Simulation summary

## Mo3NbTe8 in #187
rev-vdW-DF2 results
formation energy: -0.30 eV/atom

## Zn4S2SeTe in #156
GGA-PBEsol results
formation energy: -0.63 eV/atom

## NiPd2RuSi4 in #6
GGA-PBEsol results
formation energy: -0.63 eV/atom

## ZrGeSi2O8 in C2/m, at 2 GPa
HSE06@PBE results
theoretical smallest direct gap: 5.175 eV

## MoNbSSe3 in #156
LDA results
density of states within about 0.2 eV of the Fermi level: 0.457 states/eV per atom

## xenotime-type scandium(III) phosphate, -0.5% biaxial strain in the (001) plane
GGA-PBEsol results
lattice constant a: 6.552 Å
lattice constant c: 5.805 Å
density: 3.729 g/cm³
mean distance to the nearest neighbour: 1.643 Å
shortest distance from P to its first shell of neighbours: 1.544 Å
longest distance from P to its first shell of neighbours: 1.544 Å
measured: unstrained ScPO4 (I41/amd): a = 6.573, c = 5.792 Å (powder X-ray diffraction); unstrained ScPO4 (tetragonal, I41/amd): density 3.7 g/cm³

## Sn2CdBa in #38
RPBE+SOC results
remark: doubtful
mean Fermi velocity: 5.986 10⁵ m/s

## In3GaS4, sheet, +1% biaxial strain in its plane
GGA-PBEsol results
mean distance to the nearest neighbour: 2.456 Å
height between the outermost atoms: 5.105 Å
longest distance from Ga to its first shell of neighbours: 2.627 Å

## iron monosilicide in #225
GGA-PBE results
remark: not the ground state; doubtful: it includes the strain energy of another functional's geometry
energy relative to the P213 structure: 771.9 meV/atom

## Mo2STe3 in #164
GGA-PBEsol results
remark: doubtful: it includes the strain energy of another functional's geometry
formation energy: -0.35 eV/atom

## Zr2LaKO6 in #121, -1.2% biaxial strain in the (001) plane
LAK results
hole mass (harmonic mean over directions): 1.378 m_e

## SrLaCuO4 in I4mm, -3% biaxial strain in the (001) plane
r²SCAN results
theoretical band gap: 0.00 eV

## VTiO4 in #65, -1% uniaxial strain along [001]
SevenNet-l3i5 (machine-learned potential) results
volume: 10.5 Å³/atom

## Al5Nb3 in #47
GGA-PBEsol results
volume: 16.0 Å³/atom

## KMgSb in P4/nmm
PET-OMat-S (machine-learned potential) results
volume: 32.6 Å³/atom
measured: volume 31.65 Å³/atom (diffraction)

## ScSbSeTe2, sheet, +1.2% biaxial strain in its plane
GGA-PBEsol results
theoretical smallest direct gap: 0.861 eV

## Zr2GeSiO8 in I-4, -1.2% uniaxial strain along [001]
MACE-MPA-0 (machine-learned potential) results
energy relative to the unstrained cell: 1.057 meV/atom
uniaxial stress, positive in tension: -2.687 GPa

## Hg6S3Se2Te in Cm
r²SCAN results
remark: doubtful: it includes the strain energy of another functional's geometry
formation energy: -0.19 eV/atom

## GeSi3 in #115, +3% biaxial strain in the (100) plane, other dimensions held
B3LYP results
theoretical band gap: 1.57 eV

## hexagonal zinc monoselenide
GGA-PBE results
remark: doubtful
static dielectric constant: 10.5
measured: ZnSe (zincblende, F-43m): static permittivity 9.2

## Cu3PSb in #187
GGA-PBEsol results
density of states within about 0.2 eV of the Fermi level: 0.595 states/eV per atom

## Cs2BiSbO4 in C2, C2 order with 100% unlike pairs
PBE+D3 results
volume: 25.2 Å³/atom

## FePt3 in #65, +1.5% biaxial strain in the (001) plane
GGA-PBEsol results
volume: 14.6 Å³/atom
measured: unstrained FePt3 (Pm-3m): volume 14.42 Å³/atom (diffraction)

## Sc4YN5 in #166
GGA-PBEsol results
formation energy: -2.02 eV/atom